Stillinger-Weber (force field) gives Zn$_5$CdS$_6$ in P3m1 a V/N of 21 Å³ per atom.
HSE06@PBE predicts that BiSbS$_3$ in Pnma (in the unit cell of BiSbSe$_3$) has a calculated band gap of 2.0 eV.
Experimentally, HgTe (F-43m) has a longitudinal speed of sound of 2.76 km/s (298 K) and a Debye temperature of 141 K (from elastic constants, from ultrasonic elastic constants). PBEsol gives HgTe in F-43m an isotropic aggregate V$_P$ of 2.774 km/s, a shear sound speed (polycrystalline) of 1.334 km/s and a Debye characteristic temperature from elastic data of 137.0 K.
When LiNbO3 (hexagonal, R3c) is measured, the formation enthalpy is -1365.2 kJ/mol (298 K). PBEsol predicts that LiNbO3 in Amm2 has a ΔH$_f$ of -2.6 eV per atom.
PBE gives SrEuSeTe in R3m (ε_[0001] = -3%, uniaxial) an average Fermi velocity of 1.260 10⁵ m/s, a maximum local spin moment of 6.611 Bohr magnetons, a total energy per atom referenced to zero strain of 4.554 meV atom⁻¹ and an applied uniaxial stress (σ > 0 for tension) of -1.382 GPa.
Experimentally, IrGa2 (Cmcm) has a volume of 15.32 Å³/atom (diffraction). SevenNet-l3i5 (machine-learned potential) gives IrGa$_2$ in P4/mmm a V/N of 18 Å³ per atom.
r²SCAN gives CrNaKO$_3$ in C2/c a calculated lowest unoccupied minus highest occupied band energy on the Brillouin-zone sampling grid (can exceed the band gap, 0 if smaller than 0.1 eV) of 1.39 eV.
PBE+D3(BJ) predicts that ordered In$_{0.5}$Ga$_{0.5}$P$_{0.5}$As$_{0.5}$ in R3m ((0001) biaxial strain, ε = +2.4%) (remark: without LO-TO splitting) has a top zone-centre optical mode of 311 1/cm.
Measurements on BaFCl (P4/nmm) find a volume of 23.25 Å³/atom (diffraction). PET-OMAD-S (machine-learned potential) gives BaFCl in F$\bar{4}$3m a V/N of 26 Å³ per atom.
PBEsol predicts that TiSiC$_2$ in P6$_3$mc (in the unit cell of HfSiC$_2$) has an avg. NN distance r$_{NN}$ of 1.982 Å and a mean distance d$_{avg}$ of the 4 nearest atoms from the Ti site of 2.078 Å.
GFN1-xTB (tight binding) gives ordered Si$_{0.5}$Ge$_{0.5}$ in P3m1 ((10$\bar{1}$0) biaxial strain, ε = +1%) (remark: doubtful: the gap is so narrow that the bands may be inverted) a CBM effective mass of 0.33 m_e.
PBEsol predicts that ThSi in P63/mmc (-3% uniaxial strain along [0001]) (remark: without LO-TO splitting) has a top zone-centre optical mode of 279 1/cm.